DFT results

Experimentally, Bi12SnO20 (I23) has a band gap of 2.86 eV (powder, 295 K, diffuse reflectance). At the HSE06 level, Bi12SnO20 [I23] shows a calculated band gap of 3.64 eV.
According to vdW-DF3-opt2, Zn4YMg2 [I4/mmm, no. 139] has an energy of formation of -0.25 eV/atom.
According to r2SCAN-L, Sc6As2PS3 [C2/m, no. 12] has an energy of formation of -1.82 eV/atom.
According to r2SCAN+rVV10, GeHgSe2 [R3m, no. 160] has a density of 6.782 g/cm³, a mean distance to the nearest neighbour of 2.589 Å, a lattice constant a of 3.981 Å, a lattice constant c of 23.07 Å and a mean distance from the Ge site to its 4 nearest neighbours of 2.595 Å.
According to PBEsol, PdLaGe2Si [I4mm, no. 107] (biaxially strained by +2% in the (100) plane, cell otherwise fixed) has a density of states within about 0.2 eV of the Fermi level of 0.261 states/eV per atom and a mean in-plane stress, positive in tension of 4.107 GPa.
According to PBEsol, Sn4MgSe5 [R-3m, no. 166] ((0001)-plane biaxial strain: +0.5%) has a lowest optical phonon at the zone centre (negative if imaginary) of 40.85 cm⁻¹.
At the PBEsol+SOC level, Ti2Sn [I4/mmm] (on the lattice of Hf2Sn) shows a density of states within about 0.2 eV of the Fermi level of 1.316 states/eV per atom.
According to MACE-MPA-0 (machine-learned potential), TaBiO4 [I4_1/a, no. 88] has an energy of formation of -2.38 eV/atom.
According to rev-vdW-DF2, AlGaO3 [R3m, no. 160] (external pressure of 0.5 GPa) has a lattice constant a of 3.032 Å, a lattice constant c of 19.32 Å, a density of 4.686 g/cm³, a mean distance to the nearest neighbour of 1.861 Å, a shortest distance from Al to its first shell of neighbours of 1.898 Å and a longest distance from Al to its first shell of neighbours of 2.092 Å.
According to PET-MAD-S 1.6 (machine-learned potential), AgPd4Sr [F-43m, no. 216] has a bulk modulus of 104 GPa.
At the r2SCAN+rVV10 level, SnAg4Ni [C2/m, no. 12] (in the PdAg4Sn lattice) shows a density of states within about 0.2 eV of the Fermi level of 0.421 states/eV per atom.
According to r2SCAN, Al4NPAs2 [I-4, no. 82] has a mean electron mass of 0.24 m_e.
At the PBEsol level, Cu2Ta [P6/mmm, no. 191] shows a lowest optical phonon at the zone centre (negative if imaginary) of 101.5 cm⁻¹, a resistivity from phonons at 300 K (in the basal plane) of 38.61 μΩ cm, a resistivity from phonons at 300 K (along c) of 4.688 μΩ cm, an electron-phonon coupling constant λ of 0.245 and an electrons' mean free path at 300 K of 11.59 nm.
At the HSE06 level, SnCu3Ca2 [R-3m, no. 166] shows a density of states within about 0.2 eV of the Fermi level of 0.366 states/eV per atom.
At the DD-r2SCANH level, HgZnCd2Be2S6 [Cm, no. 8] ([100]–[010] shear strain: +2.25%) shows a calculated smallest direct gap of 2.803 eV.
According to PBEsol, Al2Pt3Sr [P6/mmm, no. 191] has a phonon-limited resistivity at 300 K of 10.3 μΩ cm.
At the BEEF-vdW level, PtBaAs2 [P2/m, no. 10] shows a density of states within about 0.2 eV of the Fermi level of 0.134 states/eV per atom.
According to CAM-B3LYP, AlGaCaS4 [P4/nbm, no. 125] (in the SrGaAlS4 lattice) has a lowest optical phonon at the zone centre (negative if imaginary) of 17.30 cm⁻¹.
At the optPBE-vdW level, TiHf2NbC4 [Pmm2] (on the lattice of TiTa2NbC4) shows a density of states within about 0.2 eV of the Fermi level of 0.233 states/eV per atom.
At the optB88-vdW level, ZrIn2F6 [P-3m1, no. 164] ((0001)-plane biaxial strain: -2.4%) shows a calculated smallest direct gap of 3.953 eV.
At the r2SCAN level, Ni3Pt3Co3WMn2 [P-1, no. 2] shows a volume of 12.8 Å³/atom.
According to HISS, CuAt [F-43m, no. 216] has a calculated band gap of 1.79 eV.
At the SG4 level, Al2Ir5La [I4/mmm, no. 139] shows a calculated band gap of 0.00 eV.
At the HSE06 level, AlCu [P6/mmm] (-1.2% uniaxial strain along [1-100]) shows a lowest optical phonon at the zone centre (negative if imaginary) of 63.21 cm⁻¹.